DFT results

PtWS<sub>4</sub> [P-6m2, no. 187] by GFN1-xTB (tight binding) -> mean density of states in a window of roughly ±0.2 eV centred on E<sub>F</sub> 0.650 states/eV per atom
AlAg [P3m1, no. 156] by GGA-PBEsol -> mean density of states in a window of roughly ±0.2 eV centred on E<sub>F</sub> 0.279 states/eV per atom, ⟨v<sub>F</sub>⟩ 8.023 10⁵ m/s, Drude ħω_p (rms average over x, y and z) 6.852 eV, Drude ħω_p (ab-plane component) 7.035 eV, Drude plasma energy ħω_p along the c axis 6.471 eV, mean ρ<sub>0</sub> × λ over crystal directions 11.06 10⁻¹⁶ Ω m²
Rb4VS4 [P-43m] by GGA-PBE -> mean density of states in a window of roughly ±0.2 eV centred on E<sub>F</sub> 0.582 states/eV per atom, DOS spin polarization near E<sub>F</sub> 100 %, largest local spin magnetic moment μ<sub>spin</sub> 0.957 Bohr magnetons
AuIrMo<sub>6</sub> [Pm-3, no. 200], +2% biaxial strain in the (110) plane by r²SCAN -> mean density of states in a window of roughly ±0.2 eV centred on E<sub>F</sub> 1.006 states/eV per atom
GaMn<sub>3</sub>N [Pm-3m, no. 221] by GGA-PBEsol -> mean density of states in a window of roughly ±0.2 eV centred on E<sub>F</sub> 0.672 states/eV per atom, DOS spin polarization near E<sub>F</sub> -28.46 %, largest local spin magnetic moment μ<sub>spin</sub> 0.993 Bohr magnetons; vs observed: ordered moment = 2.34 μB (cubic, for Mn, 4.2 K)
MoRuCN [P3m1, no. 156] by MS2 -> mean density of states in a window of roughly ±0.2 eV centred on E<sub>F</sub> 0.513 states/eV per atom
cubic perovskite PbMoO3 [Pm-3m], at 4 GPa by GGA-PBEsol -> mean density of states in a window of roughly ±0.2 eV centred on E<sub>F</sub> 0.391 states/eV per atom
epsilon-Cu3Sn [Pmmn] by GGA-PBEsol -> mean density of states in a window of roughly ±0.2 eV centred on E<sub>F</sub> 0.271 states/eV per atom
LaSbN<sub>2</sub>Br<sub>2</sub> [Pmm2, no. 25] by PBE+D3(BJ) (remark: doubtful) -> mean density of states in a window of roughly ±0.2 eV centred on E<sub>F</sub> 0.234 states/eV per atom
Sn<sub>2</sub>NiAg<sub>5</sub> [Pm, no. 6] by GGA-PBEsol -> mean density of states in a window of roughly ±0.2 eV centred on E<sub>F</sub> 0.377 states/eV per atom
TaNbN2 [P-6m2], -2% biaxial strain in the (0001) plane by LDA -> mean density of states in a window of roughly ±0.2 eV centred on E<sub>F</sub> 0.182 states/eV per atom, ⟨v<sub>F</sub>⟩ 3.992 10⁵ m/s
Ni<sub>6</sub>FeMn [P4/mmm, no. 123], +1.5% biaxial strain in the (001) plane, other dimensions held by GGA-PBE -> mean density of states in a window of roughly ±0.2 eV centred on E<sub>F</sub> 0.722 states/eV per atom, DOS spin polarization near E<sub>F</sub> -45.27 %, largest local spin magnetic moment μ<sub>spin</sub> 3.421 Bohr magnetons, energy difference ΔE with respect to the unstrained lattice 6.004 meV per atom, direction-averaged in-plane stress σ<sub>ip</sub> (positive for tension) 5.559 GPa
NiSi [Pmmn], +2.4% uniaxial strain along [010], other dimensions held by LDA -> mean density of states in a window of roughly ±0.2 eV centred on E<sub>F</sub> 0.280 states/eV per atom, ⟨v<sub>F</sub>⟩ 5.705 10⁵ m/s
TaGe<sub>2</sub> [P6<sub>2</sub>22, no. 180] by GGA-PBEsol -> mean density of states in a window of roughly ±0.2 eV centred on E<sub>F</sub> 0.367 states/eV per atom
NbTiSi<sub>4</sub> [F222, no. 22], +0.5% biaxial strain in the (100) plane by GGA-PBEsol -> mean density of states in a window of roughly ±0.2 eV centred on E<sub>F</sub> 0.264 states/eV per atom, energy difference ΔE with respect to the unstrained lattice 0.811 meV per atom, direction-averaged in-plane stress σ<sub>ip</sub> (positive for tension) 2.043 GPa
MgCAg<sub>3</sub> [Pm-3m, no. 221] by GGA-PBE -> mean density of states in a window of roughly ±0.2 eV centred on E<sub>F</sub> 0.187 states/eV per atom
NiCu5 [P-3m1] by GGA-PBE -> mean density of states in a window of roughly ±0.2 eV centred on E<sub>F</sub> 0.439 states/eV per atom
Si<sub>3</sub>C [P-3m1, no. 164] by GGA-PBEsol -> mean density of states in a window of roughly ±0.2 eV centred on E<sub>F</sub> 0.274 states/eV per atom
Li2HfMoO4 [P-6m2] by LDA -> mean density of states in a window of roughly ±0.2 eV centred on E<sub>F</sub> 0.646 states/eV per atom
Cd<sub>3</sub>Nb<sub>2</sub>As<sub>4</sub> [P-43m, no. 215] by r²SCAN -> mean density of states in a window of roughly ±0.2 eV centred on E<sub>F</sub> 0.667 states/eV per atom
Ga<sub>2</sub>Ni<sub>2</sub>NbSr [Imm2, no. 44], at 0.5 GPa by GGA-PBE -> mean density of states in a window of roughly ±0.2 eV centred on E<sub>F</sub> 0.688 states/eV per atom
PdCdLi<sub>2</sub> [Fm-3m, no. 225], on the lattice of Li2CdPb by GGA-PBEsol -> mean density of states in a window of roughly ±0.2 eV centred on E<sub>F</sub> 0.330 states/eV per atom, ⟨v<sub>F</sub>⟩ 8.390 10⁵ m/s
Al<sub>3</sub>Cu<sub>2</sub> [P-3m1, no. 164] by vdW-DF-cx -> mean density of states in a window of roughly ±0.2 eV centred on E<sub>F</sub> 0.258 states/eV per atom
InCu<sub>2</sub>Ag [F-43m, no. 216], at 6 GPa by WC -> mean density of states in a window of roughly ±0.2 eV centred on E<sub>F</sub> 0.259 states/eV per atom, ⟨v<sub>F</sub>⟩ 13.04 10⁵ m/s
Al3NSb2 [Immm] by LDA -> mean density of states in a window of roughly ±0.2 eV centred on E<sub>F</sub> 0.285 states/eV per atom
B2 AuZn [Pm-3m], at 4 GPa by r²SCAN -> mean density of states in a window of roughly ±0.2 eV centred on E<sub>F</sub> 0.221 states/eV per atom, ⟨v<sub>F</sub>⟩ 15.52 10⁵ m/s
ThAl [Cmcm], +1.2% uniaxial strain along [100] by r²SCAN -> mean density of states in a window of roughly ±0.2 eV centred on E<sub>F</sub> 0.931 states/eV per atom, ⟨v<sub>F</sub>⟩ 3.683 10⁵ m/s, energy difference ΔE with respect to the unstrained lattice 0.704 meV per atom, stress along the uniaxial loading direction (positive for tension) 0.888 GPa
MoTaN<sub>2</sub> [P4/mmm, no. 123] by GGA-PBEsol (remark: doubtful) -> mean density of states in a window of roughly ±0.2 eV centred on E<sub>F</sub> 0.558 states/eV per atom, ⟨v<sub>F</sub>⟩ 6.068 10⁵ m/s
T′-Sm2CuO4 [I4/mmm] by WC -> mean density of states in a window of roughly ±0.2 eV centred on E<sub>F</sub> 1.560 states/eV per atom, DOS spin polarization near E<sub>F</sub> 94.80 %, largest local spin magnetic moment μ<sub>spin</sub> 5.005 Bohr magnetons; vs observed: ordered moment = 0.37 μB (layered cuprate, for Sm)
Pt<sub>3</sub>Pd<sub>3</sub>CoMn [P-4m2, no. 115] by r²SCAN -> mean density of states in a window of roughly ±0.2 eV centred on E<sub>F</sub> 0.715 states/eV per atom, DOS spin polarization near E<sub>F</sub> -7.45 %, largest local spin magnetic moment μ<sub>spin</sub> 4.068 Bohr magnetons
CuYAs<sub>2</sub> [P4/nmm, no. 129] by revTPSS -> mean density of states in a window of roughly ±0.2 eV centred on E<sub>F</sub> 0.235 states/eV per atom
CuIn3 [P63/mmc] by GGA-PBEsol -> mean density of states in a window of roughly ±0.2 eV centred on E<sub>F</sub> 0.379 states/eV per atom